Sr3SnZr2O9 [Cmmm], P = 12 GPa by PBEsol (remark: doubtful) -> harmonic mean of the directional hole effective masses 1.134 m_0
Sr2TiIrO6 [P4/mcc] by MACE-MPA-0 (machine-learned potential) -> volume per atom 12.5 Å3/atom
HfVCN [R3m] by PET-MAD-S 1.6 (machine-learned potential) -> volume per atom 10.4 Å3/atom
CaHfTa2O8 [P2], -2.4% strain along the [001] axis, no transverse cell relaxation by mBJ (remark: doubtful) -> calculated E_gap 0.15 eV
CdSnO2 [P4/mmm] by RPBE (remark: doubtful: it includes the strain energy of another functional's geometry) -> E_form -0.74 eV/atom
Eu2Pd2In [C2/c] by PBE+U -> lattice parameter along the a axis 10.44 angstrom, unit-cell parameter b 6.018 angstrom, c 8.394 angstrom, conventional unit cell angle β 104.2 °; vs experiment: a = 10.357 Å (X-ray diffraction, on the paper's own axes)
FeCoAl2As2 [R-3m], (11-20) biaxial strain, ε_∥ = +2%, ε_⊥ = 0 by PBE -> mean nearest-neighbour (NN) spacing 2.448 angstrom, shortest bond length from Co to its first coordination sphere 2.433 angstrom, d_max from Co to its first coordination shell 2.445 angstrom
PdCuSnBi [P3m1], fixed AuCuSnBi cell by WC (remark: doubtful) -> mean Fermi velocity ⟨v_F⟩ 8.673 10⁵ m/s
Al3As2Sb [P3m1] by PBE0@PBE -> calculated minimum direct band gap 1.710 eV
OsSi [P213], fixed FeSi cell by PET-OMat-S (machine-learned potential) -> minimum optical phonon frequency ω_min at the Γ point (imaginary modes negative) 154.8 cm-1
GaSBr [Pmmn] by revPBE+D3 -> bulk modulus B 30 GPa
SrPbHf2O6 [Amm2], -2.4% uniaxial strain along [010], other dimensions held by HSE06@PBE -> calculated E_gap 4.58 eV
γ-TiCu, +1.6% strain along the [100] axis, no transverse cell relaxation by PBE -> calculated E_gap 0.00 eV
Zr3NiSi3 [C2/m] by PBE -> calculated E_CBM − E_VBM over the mesh k-points only (may exceed the true E_g, taken as 0 if below 0.1 eV) 0.00 eV
KTlAl2F8 [Cmmm] by PET-MAD-S 1.6+D3(BJ) (machine-learned potential) -> E_form -3.49 eV/atom
RhCo5Al6 [P4/mmm] by PBE (remark: doubtful: it includes the strain energy of another functional's geometry) -> E_form -0.65 eV/atom